Computed values

1. Mn2FePb (space group F-43m): PET-OMat-S (machine-learned potential) (remark: not the ground state) formation energy from the elements 0.5 eV/atom
2. BaSrAg2Ga6 (space group Amm2): SOGGA formation energy from the elements -0.4 eV/atom
3. Zn6Se5S (space group P31m, trigonal): PET-OMat-S (machine-learned potential) formation energy from the elements -0.7 eV/atom
4. WTaSe2Te2 (space group P3m1, trigonal): SCAN (remark: doubtful: it includes the strain energy of another functional's geometry) formation energy from the elements -0.4 eV/atom
5. ScGeTe3 (space group P-31m, trigonal): HSE06+D3(BJ) formation energy from the elements -0.8 eV/atom
6. BaNa2HfSe3S (space group Cm): PBEsol formation energy from the elements -1.4 eV/atom
7. Zn2Cs2AsSb (space group P-6m2, hexagonal): PBEsol formation energy from the elements -0.4 eV/atom
8. BaHfS3 (space group Cmmm): r2SCAN+SOC formation energy from the elements -2.1 eV/atom
9. AlGa5N5As (space group P3m1, trigonal): PBEsol formation energy from the elements -0.4 eV/atom
10. Al2ZnGeN4 (space group Pm, monoclinic): PBEsol formation energy from the elements -0.8 eV/atom
11. Ga2Ag2SSe3 (space group C2, monoclinic): PBEsol formation energy from the elements -0.4 eV/atom
12. MoHfZr (space group P3m1, trigonal): HSE06 formation energy from the elements 0.1 eV/atom
13. C2HgN2Se2 (space group P2_1/c, monoclinic): PET-MAD-S 1.6+D3(BJ) (machine-learned potential) formation energy from the elements 0.3 eV/atom
14. Ta2BaKO6 (space group Fm-3m, cubic): PBEsol formation energy from the elements -2.9 eV/atom
15. Al4Cu2CoIr (space group Cmm2, orthorhombic): PET-OMat-S (machine-learned potential) formation energy from the elements -0.5 eV/atom
16. Ba2BiInS5 (space group Cmc21): r2SCAN formation energy from the elements -1.5 eV/atom
17. WVZr2 (space group R-3m, rhombohedral): rev-vdW-DF2 (remark: doubtful: it includes the strain energy of another functional's geometry) formation energy from the elements 0.2 eV/atom
18. lithium indium selenide (space group P-4m2, tetragonal): PBEsol formation energy from the elements -0.8 eV/atom
19. PdHf (space group Pmma, orthorhombic): PET-OMAD-S (machine-learned potential) (remark: doubtful: it relaxed to a cell whose proportions differ from the given one's by over 8%) formation energy from the elements -0.6 eV/atom; vs measured: PdHf (Cmcm): formation enthalpy -134.8 kJ/mol, or -0.6986 eV/atom (high-temperature mixing calorimetry at 1400 K)
20. HfTiCN (space group Pmm2, orthorhombic): TM formation energy from the elements -0.9 eV/atom
21. In5PtBa (space group P4/mmm, tetragonal): SG4 formation energy from the elements -0.4 eV/atom
22. TiLuN2 (space group R-3m, rhombohedral): r2SCAN-L formation energy from the elements -1.9 eV/atom
23. Cu2Ga2Sn (space group P-3m1): LDA formation energy from the elements 0.0 eV/atom
24. ZrSr2Ba4O8 (space group I4/mmm, tetragonal): LDA (remark: doubtful: it includes the strain energy of another functional's geometry) formation energy from the elements -3.1 eV/atom
25. Mo2InC (space group R3m): HSE06 formation energy from the elements 0.0 eV/atom
26. ordered PtSe0.25S0.75 (space group I-42m, tetragonal): r2SCAN formation energy from the elements -0.5 eV/atom
27. In2AlGaSbAs3 (space group Pmm2, orthorhombic): WC formation energy from the elements -0.2 eV/atom
28. HfTiGe2 (space group R-3m): PET-MAD-S 1.6 (machine-learned potential) formation energy from the elements -0.6 eV/atom
29. RbCuO2 (space group Cmcm): r2SCAN formation energy from the elements -1.1 eV/atom
30. Al4NbLu (space group F-43m, cubic): HSE06 formation energy from the elements -0.5 eV/atom
31. Be4CdTe5 (space group I-4m2): r2SCAN formation energy from the elements -0.4 eV/atom
32. PbMnO3 (space group R-3, rhombohedral): PBEsol formation energy from the elements -1.6 eV/atom